DFT results

| Formula | Symmetry | System | Functional | Remark | Bulk elastic modulus [GPa] | experimental value |
|---|---|---|---|---|---|---|
| HfCr4Zn3 | P4/mmm | - | r²SCAN | not the ground state | 99 | - |
| Ti5Se4 | I4/m | - | GGA-PBEsol | - | 94 | - |
| Rb2Sn2SbBi | P3m1 | - | SevenNet-l3i5 (machine-learned potential) | - | 12 | - |
| Ca2MgRh2 | Immm | - | PET-OMat-S (machine-learned potential) | - | 62 | - |
| CoNi5 | P4/mmm | - | MEAM (force field) | - | 195 | - |
| Hf2Ti2Cu3 | P3m1 | - | PET-MAD-S 1.6 (machine-learned potential) | - | 116 | - |
| Ba5YC6 | C2/m | - | MACE-MPA-0 (machine-learned potential) | - | 42 | - |
| Be2CuInTe4 | I-42m | - | GGA-PBEsol | - | 55 | - |
| La2Rh2PdSi3 | Amm2 | - | PET-MAD-S 1.6 (machine-learned potential) | - | 108 | - |
| CrZn12 | Im-3 | - | r²SCAN | not the ground state; doubtful | 80 | - |
| MgHgMn2Te4 | R3m | - | MACE-MPA-0+D3(BJ) (machine-learned potential) | not the ground state | 39 | - |
| CsY2Br7 | Cmmm | - | SevenNet-l3i5 (machine-learned potential) | - | 24 | - |
| La2Pd4CuGa3 | P-4m2 | - | PET-OMat-S (machine-learned potential) | - | 95 | - |
| HfGeO4 | I-4m2 | - | GGA-PBEsol | - | 185 | HfGeO4 (I41/a): bulk modulus = 242 GPa (high-pressure angle-dispersive powder X-ray diffraction) |
| ZnCdSi2As4 | I-4 | - | PBEsol+D3 | - | 80 | - |
| elpasolite-type Cs2KAgF6 | - | - | SevenNet-0 (machine-learned potential) | doubtful: the cell is unstable against strain in DFT | 29 | - |
| Co9InSn2 | P4/mmm | - | PET-OMat-S (machine-learned potential) | - | 146 | - |
| Rh8Ge | I4/mmm | - | r²SCAN | - | 263 | - |
| MgHgCd2Te4 | R3m | - | MACE-MPA-0+D3(BJ) (machine-learned potential) | - | 38 | - |
| SrPd3B | Imma | - | r²SCAN | - | 94 | - |
| SrCuGe | P63/mmc | - | HSE | - | 53 | - |
| MoAu3 | R-3m | - | GGA-PBEsol | - | 198 | - |
| BaSeCl | C2/m | - | SevenNet-l3i5 (machine-learned potential) | - | 24 | - |
| Pb4Sn2S3Se3 | Cm | - | GGA-PBEsol | - | 50 | - |
| NiAg2CuSn2 | Immm | - | PET-OMat-S (machine-learned potential) | - | 81 | - |
| Fe6InSb | P4/mmm | - | PET-OMat-S (machine-learned potential) | - | 118 | - |
| FeV2InN | P4/mmm | lattice fixed to that of FeCo2InN | GGA-PBEsol | - | 317 | - |
| Cs2SeI6 | Fm-3m | - | GGA-PBEsol | - | 12 | - |
| NiCuAsO | P4/nmm | - | PET-OMAD-S (machine-learned potential) | - | 84 | - |
| Sc2Co3Al | P63/mmc | lattice fixed to that of Sc2Co3In | r²SCAN | - | 83 | - |
| In4GaScN6 | P3 | - | SevenNet-l3i5+D3(BJ) (machine-learned potential) | - | 136 | - |
| Hg4S3Se | P-4m2 | - | MACE-MPA-0 (machine-learned potential) | - | 46 | - |